DFT results

| compound | space group | system | lab value | method | volume [Å³ per atom] |
|---|---|---|---|---|---|
| As2CaMg2 | #164 | (0001) plane strained biaxially by +1.6% | unstrained As2CaMg2 (P-3m1): volume 23.26 Å³/atom (diffraction) | PET-OMat-S+D3(BJ) (machine-learned potential) | 23 |
| AuPd | #227 | - | - | PBEsol | 16 |
| HZO (HfZrO4) | #88 | under uniaxial strain of +0.5% in the [001] direction | - | PBE | 11 |
| silica (SiO2) | #70 | under uniaxial strain of +3.6% in the [001] direction | unstrained SiO2 (P3221): volume 12.54 Å³/atom (diffraction) | LDA | 13 |
| TiMo3S4Se4 | Pmm2 | +2% biaxial strain in the (010) plane | - | rev-vdW-DF2 | 20 |
| AlGaO6Sc2 | #187 | under uniaxial strain of -0.75% in the [1-100] direction | - | r2SCAN | 11 |
| δ-tungsten mononitride | #187 | (0001) plane strained biaxially by -1.5% | unstrained WN (P-6m2): volume 10.23 Å³/atom (diffraction) | r2SCAN | 10 |
| InGa3O6 | Cm | +2.4% biaxial strain in the (100) plane | - | CHGNet 0.3.0 (machine-learned potential) | 12 |
| Zn4Te3O | Cm | - | - | PBEsol | 24 |
| AlMnSn | #129 | - | - | PBEsol | 17 |
| H2InKO2 | #6 | - | - | PBEsol | 13 |
| H2O3Te | #1 | - | - | PBEsol | 11 |
| AsPTe3 | #12 | - | - | optB88-vdW | 30 |
| Br2H2K2Sr | #123 | pressure: 8 GPa | - | PET-OMat-S+D3(BJ) (machine-learned potential) | 23 |
| Mg4S9Ta2 | #165 | - | - | PBEsol | 20 |
| yttrium sesquicarbide (Y2C3) | #220 | - | - | SevenNet-0 (machine-learned potential) | 14 |
| D022 Ga3Ta | - | pressure: 9 GPa | Ga3Ta (I4/mmm) at ambient pressure: volume 16.05 Å³/atom (diffraction) | PET-OMat-S (machine-learned potential) | 15 |
| AsB4NP2 | #38 | pressure: 8 GPa | - | PET-OMat-S (machine-learned potential) | 10 |
| As2In4PSb | #160 | (0001) plane strained biaxially by -1.5% | - | PET-OMat-S (machine-learned potential) | 30 |
| GeBi2SeTe3 | Imm2 | - | - | PET-OMat-S (machine-learned potential) | 35 |
| AlB7N8 | #42 | - | - | PET-OMAD-S+D3(BJ) (machine-learned potential) | 9 |
| Hg6Mo | #225 | - | - | PBEsol | 22 |
| Pb2MoO5 | C2/m | - | volume 16.98 Å³/atom (diffraction) | r2SCAN | 17 |
| Re2SSe7W2 | #6 | under uniaxial strain of +3.6% in the [100] direction | - | rVV10 | 21 |
| S5TaV | #6 | - | - | PBEsol | 20 |
| alpha-nickel(II) sulfide | - | under uniaxial strain of -1% in the [1-100] direction | unstrained NiS (P63/mmc): volume 13.71 Å³/atom (300 K, diffraction) | PBEsol | 13 |
| Mg2Pb3S3Se2 | #160 | - | - | PBE | 24 |
| Fe2Ni4PdPt | #47 | - | - | EAM (force field) | 12 |
| SiSn7 | #156 | (10-10) plane strained biaxially by +1.5% | - | PBE | 35 |
| BaCaHfO6Zr | #82 | (100) plane strained biaxially by +1% | - | PBEsol | 14 |
| GeSiTiZr | #25 | under uniaxial strain of +1.5% in the [100] direction | - | PET-OMat-S (machine-learned potential) | 17 |
| SrCuGaP2 | I-4m2 | - | - | WC | 19 |